formula  symmetry  system  functional  remark  result  measured
Sc3Ag3VTe8  R-3m, No. 166  pressurized to 6 GPa  DFT-PBEsol  -  a-axis lattice constant 7.686 Å; length of lattice vector c 21.08 Å; mass density 7.068 g/cm^3; mean nearest-neighbor separation 2.787 Å; min. Ag–1NN distance 2.837 Å; longest Ag–X distance (X = first-shell neighbor) 2.851 Å  -
IrCo11  P-62m, No. 189  -  DFT-r2SCAN  -  a-axis lattice constant 4.346 Å; length of lattice vector c 8.087 Å; mass density 10.55 g/cm^3; mean nearest-neighbor separation 2.466 Å  -
NiCu3Ru5  Imm2, No. 44  -0.5% (001) biaxial strain  DFT-r2SCAN  -  a-axis lattice constant 3.640 Å; unit cell dimension b 7.933 Å; length of lattice vector c 7.840 Å; mass density 11.07 g/cm^3; mean nearest-neighbor separation 2.570 Å; min. Ru–1NN distance 2.566 Å  -
FeO2I  C2/m, No. 12  -  DFT-r2SCAN  -  a-axis lattice constant 5.962 Å; unit cell dimension b 3.191 Å; length of lattice vector c 6.709 Å; mass density 6.210 g/cm^3; mean nearest-neighbor separation 2.089 Å; lattice parameter β (conventional cell) 115.9 deg  -
Au2AgIn2Sn  R3m, No. 160  -  DFT-r2SCAN  -  a-axis lattice constant 4.604 Å; length of lattice vector c 22.62 Å; mass density 10.20 g/cm^3; mean nearest-neighbor separation 2.787 Å; min. Sn–1NN distance 2.768 Å; longest Sn–X distance (X = first-shell neighbor) 3.322 Å  -
W3ZrS6Te2  Imm2, No. 44  uniaxial strain ε = -2% along [001]  r²SCAN+D3(BJ)  -  a-axis lattice constant 3.353 Å; unit cell dimension b 25.98 Å; length of lattice vector c 5.691 Å; mass density 7.303 g/cm^3; mean nearest-neighbor separation 2.467 Å; min. Te–1NN distance 2.714 Å  -
Y3Ni2Ag3  P-62m  -1% biaxial strain in the (0001) plane  DFT-r2SCAN  -  a-axis lattice constant 7.112 Å; length of lattice vector c 3.677 Å; mass density 7.296 g/cm^3; mean nearest-neighbor separation 2.804 Å; min. Ni–1NN distance 2.791 Å; longest Ni–X distance (X = first-shell neighbor) 2.827 Å  -
MoPt3  I4/mmm, No. 139  -  DFT-r2SCAN  -  a-axis lattice constant 3.884 Å; length of lattice vector c 8.065 Å; mass density 18.60 g/cm^3; mean nearest-neighbor separation 2.746 Å  -
CoPd2Zn  P4mm, No. 99  -  DFT-PBEsol  -  a-axis lattice constant 2.733 Å; length of lattice vector c 7.045 Å; mass density 10.64 g/cm^3; mean nearest-neighbor separation 2.552 Å  -
LaNi4Co  Cmmm  -  DFT-r2SCAN  -  a-axis lattice constant 5.106 Å; unit cell dimension b 8.415 Å; length of lattice vector c 3.960 Å; mass density 8.444 g/cm^3; mean nearest-neighbor separation 2.494 Å  -
GdCu2Ge2  I4/mmm, No. 139  -  DFT-PBEsol  -  a-axis lattice constant 4.031 Å; length of lattice vector c 10.17 Å; mass density 8.638 g/cm^3; mean nearest-neighbor separation 2.547 Å  a = 4.057, c = 10.248 Å (CeAl2Ga2 type)
2H-WTe2  -  uniaxial strain ε = -0.75% along [11-20]  r²SCAN+rVV10  -  a-axis lattice constant 3.542 Å; length of lattice vector c 14.27 Å; mass density 9.447 g/cm^3; mean nearest-neighbor separation 2.723 Å; min. Te–1NN distance 2.723 Å; longest Te–X distance (X = first-shell neighbor) 2.728 Å  unstrained WTe2 (Pmn21): density 9.43 g/cm³
gahnite (ZnAl2O4)  -  +2.4% (111) biaxial strain  DFT-HSE06  -  a-axis lattice constant 8.188 Å; mass density 4.441 g/cm^3; mean nearest-neighbor separation 1.934 Å; min. Al–1NN distance 1.926 Å; longest Al–X distance (X = first-shell neighbor) 1.948 Å; out-of-plane strain normal to (111) -1.276 %  unstrained ZnAl2O4 (gahnite, Fd-3m): density 4.55 g/cm³ (specific gravity of mineral); unstrained ZnAl2O4 (spinel, Fd-3m): a = 8.08 Å
α-CF4  -  pressurized to 4 GPa  HSE06+D3  -  a-axis lattice constant 7.953 Å; unit cell dimension b 3.931 Å; length of lattice vector c 7.643 Å; mass density 2.787 g/cm^3; mean nearest-neighbor separation 1.322 Å; min. F–1NN distance 1.322 Å  CF4 (C2/c): a = 8.435, b = 4.32, c = 8.48 Å (diffraction, on the paper's own axes)
LaMn7O12  Im-3, No. 204  pressurized to 4 GPa  DFT-r2SCAN  -  a-axis lattice constant 7.415 Å; mass density 5.828 g/cm^3; mean nearest-neighbor separation 1.976 Å; min. La–1NN distance 2.639 Å; longest La–X distance (X = first-shell neighbor) 2.639 Å; volumetric change -1.856 %  -
C27H22N2O  P-1, No. 2  -  rVV10  -  a-axis lattice constant 7.335 Å; unit cell dimension b 10.37 Å; length of lattice vector c 12.71 Å; mass density 1.406 g/cm^3; mean nearest-neighbor separation 1.151 Å; min. C–1NN distance 1.084 Å  a = 7.498, b = 10.505, c = 12.782 Å (single crystal, 110 K, single-crystal X-ray diffraction, on the paper's own axes)
CsK2AsO4  I-42m, No. 121  uniaxial strain ε = +1% along [110]  DFT-HSE06  -  a-axis lattice constant 6.420 Å; length of lattice vector c 8.014 Å; mass density 3.520 g/cm^3; mean nearest-neighbor separation 2.132 Å; min. Cs–1NN distance 3.251 Å; longest Cs–X distance (X = first-shell neighbor) 3.361 Å  -
Sn2Pb2GeSTe4  Imm2, No. 44  +0.5% (001) biaxial strain  DFT-r2SCAN  -  a-axis lattice constant 4.453 Å; unit cell dimension b 22.19 Å; length of lattice vector c 6.472 Å; mass density 6.579 g/cm^3; mean nearest-neighbor separation 2.900 Å; min. Te–1NN distance 2.997 Å  -
LiNbCoAl  F-43m, No. 216  -  DFT-r2SCAN  -  a-axis lattice constant 5.916 Å; mass density 5.958 g/cm^3; mean nearest-neighbor separation 2.562 Å  -
CoPt  P4/nmm, No. 129  -  DFT-PBEsol  -  a-axis lattice constant 2.672 Å; length of lattice vector c 7.213 Å; mass density 16.38 g/cm^3; mean nearest-neighbor separation 2.519 Å  CoPt (P4/mmm): density 15.5 g/cm³ (permanent magnet grade)
GeSiC2  R3m  at 1.5 GPa  r²SCAN+rVV10  -  a-axis lattice constant 2.896 Å; length of lattice vector c 39.00 Å; mass density 4.388 g/cm^3; mean nearest-neighbor separation 1.837 Å; min. C–1NN distance 1.503 Å; longest C–X distance (X = first-shell neighbor) 1.874 Å  -
V4Mn5O12  C2/c  -  DFT-r2SCAN  -  a-axis lattice constant 8.553 Å; unit cell dimension b 8.644 Å; length of lattice vector c 13.24 Å; mass density 4.790 g/cm^3; mean nearest-neighbor separation 1.992 Å; lattice parameter β (conventional cell) 108.2 deg  -
beta-MoSi2  -  uniaxial strain ε = +1.5% along [0001]  DFT-HSE06  -  a-axis lattice constant 4.555 Å; length of lattice vector c 6.646 Å; mass density 6.347 g/cm^3; mean nearest-neighbor separation 2.571 Å; min. Mo–1NN distance 2.582 Å; longest Mo–X distance (X = first-shell neighbor) 2.651 Å  unstrained MoSi2 (C40, hexagonal, P6222): density 6.29 g/cm³ (X-ray); unstrained MoSi2 (CrSi2 type, hexagonal, P6222): a = 4.596, c = 6.55 Å (300 K)
RbTmO2  R-3m, No. 166  -  DFT-PBEsol  -  a-axis lattice constant 3.425 Å; length of lattice vector c 19.20 Å; mass density 7.314 g/cm^3; mean nearest-neighbor separation 2.422 Å  a = 3.44, c = 19.4 Å (α-NaFeO2 type)
PbTe  Pm-3m  -  DFT-r2SCAN  -  a-axis lattice constant 3.988 Å; mass density 8.765 g/cm^3; mean nearest-neighbor separation 3.454 Å  PbTe (altaite, Fm-3m): density 8.2 g/cm³ (specific gravity)
AuInSn  P4mm, No. 99  pressurized to 4 GPa  DFT-r2SCAN  doubtful: the k-mesh, or the interpolation on it, may be too coarse  a-axis lattice constant 3.262 Å; length of lattice vector c 12.35 Å  -
TiPt3Al5  Imm2, No. 44  uniaxial strain ε = +3% along [100]  DFT-r2SCAN  -  a-axis lattice constant 4.345 Å; unit cell dimension b 12.37 Å; length of lattice vector c 5.905 Å; mass density 8.035 g/cm^3; mean nearest-neighbor separation 2.556 Å; min. Ti–1NN distance 2.554 Å  -
Ni3AgCuGa3  Pmm2, No. 25  -1.5% (100) biaxial strain  DFT-r2SCAN  -  a-axis lattice constant 2.785 Å; unit cell dimension b 7.252 Å; length of lattice vector c 5.087 Å; mass density 8.997 g/cm^3; mean nearest-neighbor separation 2.439 Å; min. Ga–1NN distance 2.420 Å  -
C6H2B2Cl2O4  P-1, No. 2  pressurized to 6 GPa  HSE06+D3  -  a-axis lattice constant 4.032 Å; unit cell dimension b 6.384 Å; length of lattice vector c 6.955 Å; mass density 2.311 g/cm^3; mean nearest-neighbor separation 1.338 Å; min. C–1NN distance 1.071 Å  C6H2B2Cl2O4 (P-1): a = 4.411, b = 6.761, c = 7.515 Å (100 K, diffraction, on the paper's own axes)
C12H10Cl2HgN2O4  P-1, No. 2  -  r²SCAN+D3(BJ)  -  a-axis lattice constant 3.756 Å; unit cell dimension b 6.474 Å; length of lattice vector c 14.39 Å; mass density 2.522 g/cm^3; mean nearest-neighbor separation 1.271 Å  a = 3.83, b = 6.563, c = 14.583 Å (single crystal, 298 K, single-crystal X-ray diffraction, on the paper's own axes)
Cd3Hg2ZnTe6  Cm, No. 8  -  DFT-r2SCAN  -  a-axis lattice constant 19.97 Å; unit cell dimension b 4.588 Å; length of lattice vector c 9.195 Å; mass density 6.357 g/cm^3; mean nearest-neighbor separation 2.775 Å; lattice parameter β (conventional cell) 103.3 deg  -
C10H22Cl4Se2Sn  C2/c, No. 15  -  HSE06+D3  -  a-axis lattice constant 9.232 Å; unit cell dimension b 11.86 Å; length of lattice vector c 17.16 Å; mass density 2.027 g/cm^3; mean nearest-neighbor separation 1.305 Å; lattice parameter β (conventional cell) 102.0 deg  a = 9.186, b = 11.811, c = 17.178 Å (single crystal, 120 K, single-crystal X-ray diffraction, on the paper's own axes)